TiHfO4 [F-43m] (-0.5% biaxial strain in the (001) plane) was studied in PET-MAD-S 1.6 (machine-learned potential), where its average volume per atom equals 26.9 Å³ per atom.
Within PET-OMat-S (machine-learned potential), VCrN2 [Pmm2] is found to have an average volume per atom of 8.3 Å³ per atom.
Within PBEsol, LiAlCl4 [P-42c] is found to have an average volume per atom of 26.5 Å³ per atom. In the lab, LiAlCl4 (P21/c) shows a volume of 24.63 Å³/atom (diffraction).
TiNbAl6 [C2/m] (-1.2% biaxial strain in the (100) plane) was studied in PET-MAD-S 1.6 (machine-learned potential), where its average volume per atom equals 15.4 Å³ per atom.